Calculated properties

| Compound | Symmetry | System | Functional | Remark | Result | measured |
|---|---|---|---|---|---|---|
| B2 zirconium cobalt | - | - | GGA-PBEsol | the magnetic order is undecided | maximum on-site magnetic moment 0.30 Bohr magnetons; μ_0M_s 0.10 T; magnitude of the spin polarisation P at the Fermi energy 12 %; ferromagnetic stabilization energy relative to the lowest competing magnetic order 0.0 meV per magnetic atom | - |
| tetragonal spinel lithium manganate | - | - | r²SCAN | - | volumetric mass density 4.35 g/cm^3; energy above the lowest-energy combination of other phases 18 meV/atom; cohesive energy of the solid 4.91 eV/atom; density of states at the Fermi level 0.43 per eV per atom | LiMn2O4 (spinel, Fd-3m): density 4.2 g/cm³ (theoretical density) |
| BaSrAlO2(BO3) | P4bm | - | r²SCAN | - | total magnetic moment per atom 0.00 μB per atom | - |
| dicobalt boride | I4/mcm | - | r²SCAN | - | volume per atom 8.6 Å³/atom | volume 8.85 Å³/atom (diffraction) |
| sodium magnesium iron arsenide (NaMgFeAs2) | P3m1 | - | r²SCAN | - | volume per atom 22.1 Å³/atom | - |
| lanthanum cobalt manganese oxide (LaCoMnO6) | P312 | - | r²SCAN+U | - | volume per atom 12.0 Å³/atom | - |
| CoFe3O6 | C2 | - | r²SCAN+U | - | total magnetic moment per atom 0.00 μB per atom | - |
| Li2HfO3 | C2/c | partner: Li(110) | PET-OMAD, on a structure that it relaxed and DFT didn't | - | Wad on Li(110) (MLIP energies and geometry, not DFT-relaxed) 1.03 J m-2 | - |
| lithium thorium oxide (Li2ThO3) | Immm | - | r²SCAN | - | total magnetic moment per atom 0.00 μB per atom | - |
| aluminium phosphate | I-4 | - | r²SCAN | - | ΔEf -2.85 eV/atom | AlPO4 (phase not stated): formation enthalpy -2.9949 eV/atom (single crystal, 298 K) |
| ZnTh(BO3)2 | I-42d | - | r²SCAN | - | total magnetic moment per atom 0.00 μB per atom | - |
| Mn4Os2TlTe2 | I4/mmm | - | r²SCAN | - | total magnetic moment per atom 0.00 μB per atom | - |
| beryllium cobalt sulfide (Be4Co3S7) | I-4m2 | - | r²SCAN | - | volumetric mass density 3.28 g/cm^3; energy above the lowest-energy combination of other phases 22 meV/atom; cohesive energy of the solid 4.47 eV/atom | - |
| K6CrMoO7F4 | P3m1 | - | r²SCAN | - | ε∞ (r2SCAN) 2.37 | - |
| Heusler Ni2MnSn | Fm-3m | - | r²SCAN | - | ΔEf -0.24 eV/atom | formation enthalpy -119 kJ/mol, or -0.308 eV per atom (give or take 0.03, by high-temperature direct reaction calorimetry) |
| neodymium manganese silicide (NdMnSi) | P4/nmm | - | r²SCAN | 4f moments left out | total magnetic moment per atom 0.00 μB per atom | - |